half-Heusler MgCuSn: calculated and measured properties

### Volume
| source | value | notes |
|---|---|---|
| TPSS | 19.79 Å³/atom | calculated |
| r2SCAN+rVV10 | 19.42 Å³/atom | calculated |
| LDA | 18.67 Å³/atom | calculated |
| AM05+SOC | 19.47 Å³/atom | calculated |
| PBEsol | 19.44 Å³/atom | calculated |
| MS2 | 19.39 Å³/atom | calculated |
| PBE | 20.32 Å³/atom | calculated |
| SCAN | 19.34 Å³/atom | calculated |
| PET-OMAD-S (machine-learned potential) | 19.38 Å³/atom | calculated |
| PW91 | 20.24 Å³/atom | calculated |
| PET-OMat-S (machine-learned potential) | 20.19 Å³/atom | calculated |
| r2SCAN | 19.65 Å³/atom | calculated |
| PET-MAD-S 1.6 (machine-learned potential) | 19.68 Å³/atom | calculated |
| r2SCAN+SOC | 19.64 Å³/atom | calculated |
| measured | 20.09 Å³/atom | diffraction |

### Lattice constant a
| source | value | notes |
|---|---|---|
| PBEsol | 6.156 Å | calculated |
| r2SCAN | 6.176 Å | calculated |
| PBE | 6.248 Å | calculated |
| measured | 6.262 Å | MgAgAs type |
| measured | 6.22 Å | - |
| measured | 6.224 Å | diffraction |
| measured | 6.26 Å | CaF2 type |